Crystal  Symmetry  System  Theory  Remark  Result  measured
SbAlSe3  R3m  -  HSE06+D3  -  computed direct band gap 1.075 eV  -
BeHg3S4 (beryllium mercury sulfide)  I-42m  ε_biax = +1% in the (001) plane  GGA-PBEsol  -  computed direct band gap 0.438 eV  -
MgZn4S3Te2  Imm2  at the lattice parameters of CdZn4S3Te2  TPSS  -  computed direct band gap 1.234 eV  -
Cu2TiBr6 (copper titanium bromide)  R-3  -  HSEsol  -  computed direct band gap 1.648 eV  -
Cd2Zn3O5 (cadmium zinc oxide)  Cm  under uniaxial strain of -2.4% in the [100] direction  DD-RSH-CAM  -  computed direct band gap 2.419 eV  Cd0.4Zn0.6O (alloy, wurtzite, P63mc): optical gap 2.95 eV (direct, electrodeposited polycrystalline film, optical transmission)
alpha-carbon monoxide  -  at 0.5 GPa  LDA  -  computed direct band gap 4.839 eV  -
B4P2AsSb  Amm2  -  HSE06  -  computed direct band gap 1.418 eV  -
Ga3AlP4 (gallium aluminum phosphide)  R3m  under uniaxial strain of -0.8% in the [0001] direction  HSE06  -  computed direct band gap 2.572 eV  -
MgZnTe2 (magnesium zinc telluride)  P-4m2  under uniaxial strain of +2.4% in the [001] direction, other dimensions fixed  DD-r2SCANH  -  computed direct band gap 2.746 eV  -
hexagonal WSi2  P6222  -  GW (G0W0@HSE06)  -  computed direct band gap 0.915 eV  -
Lu2TiO5 (lutetium titanium oxide)  C2/c  -  r²SCAN  -  computed direct band gap 3.407 eV  -
Pb2HgSe2Te  P-3m1  -  HSE06  -  computed direct band gap 1.162 eV  -
SrCa2O3 (strontium calcium oxide)  P-3m1  at 3 GPa  HSE06  -  computed direct band gap 5.252 eV  -
PbMg4Te2Se3  Cm  -  HSEsol+SOC  -  computed direct band gap 2.376 eV; direction-averaged hole mass mh (harmonic mean) 1.026 m0  -
rhombohedral BiAlO3  R3c  +6.75% shear strain between [1-100] and [11-20]  HSE06  -  computed direct band gap 3.791 eV  -
Sn2PtS3Se3  Cm  -  vdW-DF2  -  computed direct band gap 0.875 eV  -
Mg2CdZnO4  R-3m  at 5 GPa  HSE06  -  computed direct band gap 3.569 eV  -
open-framework silicon (Si24)  -  under uniaxial strain of +1.6% in the [010] direction  BEEF-vdW  -  computed direct band gap 0.781 eV  unstrained Si (Cmcm): smallest direct gap 1.39 eV (powder, optical absorption edge)
BaZrO3  I4/mcm  -  HSE06  -  computed direct band gap 4.730 eV  BaZrO3 (cubic perovskite, Pm-3m): smallest direct gap 4.89 eV (UV-visible transmittance)
Rb2MgH4  I4/mmm  on the lattice of Cs2MgH4  GW (G0W0@r2SCAN)  -  computed direct band gap 5.781 eV  -
Pb5Mg2S5Se2  R3m  -  LC-ωPBE+SOC  -  computed direct band gap 4.309 eV  -
Zn2GaAl3O8 (zinc gallium aluminum oxide)  R-3m  ε_biax = +2.4% in the (0001) plane  HSE06  -  computed direct band gap 5.133 eV  -
InAl2GaBAs5  Cm  (001) plane strained biaxially by +3%, remaining dimensions unchanged  TASK  -  computed direct band gap 1.226 eV  -
Mg3ZnTe4 (magnesium zinc telluride)  P-43m  ε_biax = +1.5% in the (111) plane  GGA-PBEsol  -  computed direct band gap 1.673 eV  -
BaCaPBr  R3m  -  r²SCAN  -  computed direct band gap 1.808 eV  -
Pb2SeTe  P4/nmm  +0.8% biaxial strain in the (001) plane  HSE06  -  computed direct band gap 0.868 eV; strain energy 1.575 meV atom⁻¹; mean biaxial stress (tension positive) 0.964 GPa  unstrained PbSe0.5Te0.5 (alloy, Fm-3m): band gap 0.3 eV (300 K, optical gap)
SnO (tin monoxide)  Pmn21  (001) plane strained biaxially by +2%, remaining dimensions unchanged  LDA  doubtful: it relaxed to a cell whose proportions differ from the given one's by over 8%  computed direct band gap 2.098 eV  unstrained SnO (P4/nmm): smallest direct gap 2.27 eV
SnHg4Se5  I-4  on the lattice of SnCd4Se5  B3LYP  -  computed direct band gap 1.800 eV  -
2H-YCuO2  P63/mmc  under uniaxial strain of +1.6% in the [0001] direction  r2SCAN+D3(BJ)-ATM  -  computed direct band gap 3.036 eV  -
InAlPSb  Pmm2  ε_biax = -3% in the (001) plane  GLLB-SC  -  computed direct band gap 0.667 eV  -
Mg4Nb2O9 (magnesium niobium oxide)  P63/m  -  HSE06  -  computed direct band gap 5.594 eV  -
FrCsAgTlCl6  F-43m  -  N12-SX  -  computed direct band gap 0.534 eV  -